Compound	Space group	Case	experiment	Method	Remark	Result
scandium tantalate (ScTaO4)	#12	-	-	PBEsol	doubtful	direction-averaged hole mass m_h (harmonic mean) 8.130 m0
SrAu5	P6/mmm	-	-	r2SCAN	-	electronic DOS in a window of about ±0.4 eV centered on the Fermi energy 0.333 states/eV per atom
VTaSe4	Cmmm	(100) surface, 8.7 Å film	-	WC	-	net spin moment 0.30 μ_B/atom
Cd4SSeTe2	#160	neutral S antisite on the Se site (S_Se), supercell size: 32 atoms	-	PBE	-	average nearest-neighbor outward relaxation at the defect site -0.080 Å; max. displacement of host atoms 0.109 Å
ZnAl3C3	R3m	neutral N interstitial, 28-atom cell, from the pure elements	-	PET-OMAD-S (machine-learned potential)	-	E_f -0.47 eV
CdPbTi2	#139	neutral Pb-site vacancy (V_Pb), 32-atom cell, chemical potentials of the pure elements	-	PBE	-	E_f 1.59 eV
InAs	-	(110) film, about 9 Å thick, with Sb for the outermost As	-	HSE06@PBE	-	E_vac − E_CBM 3.59 eV
α-germanium telluride (11-20) surface	#160	4.2 Å thick film	-	PBEsol	-	IP 4.46 eV
β-gallium(II) sulfide	#194	-	formation enthalpy -210 kJ/mol (298 K)	PET-OMAD-S (machine-learned potential)	doubtful: it includes the strain energy of another functional's geometry	formation energy per atom -0.66 eV/atom
CoGa5Y	#123	Zr incorporated on the Y sublattice (Zr_Y), substitution level 1/4	-	PBEsol	doubtful: it includes the strain energy of another functional's geometry	energy of substitution 0.28 eV
ferroelectric orthorhombic zirconia (100) surface	-	10.5 Å thick film	-	TPSS	-	IP 7.29 eV
niobium phosphide (NbP)	#109	(110) surface, 5.9 Å thick film	-	PBE	doubtful: it includes the strain energy of another functional's geometry	surface energy σ 2.12 J/m^2
tin monoxide (SnO)	#31	free-standing 2D crystal, 2-layer-thick film	SnO (P4/nmm): ionisation energy 4.65 eV (film, p-type, measured in air, photoelectron spectroscopy in air)	PBE+D3(BJ)	-	IP 5.13 eV
Si4TaTi	#38	-	-	r2SCAN	-	electronic DOS in a window of about ±0.4 eV centered on the Fermi energy 0.377 states/eV per atom
GaInTe2	#123	Pb incorporated on the In sublattice (Pb_In), doped with 12.5% lead	-	PBE	-	electronic DOS in a window of about ±0.4 eV centered on the Fermi energy 0.430 states/eV per atom
NaTh3	#221	-	-	PBEsol	-	polycrystalline Poisson's ratio ν (Hill average) 0.296; polycrystalline longitudinal sound velocity 2.836 km s⁻¹; speed of sound (shear waves, polycrystal) 1.527 km s⁻¹; θ_D^el 162.9 K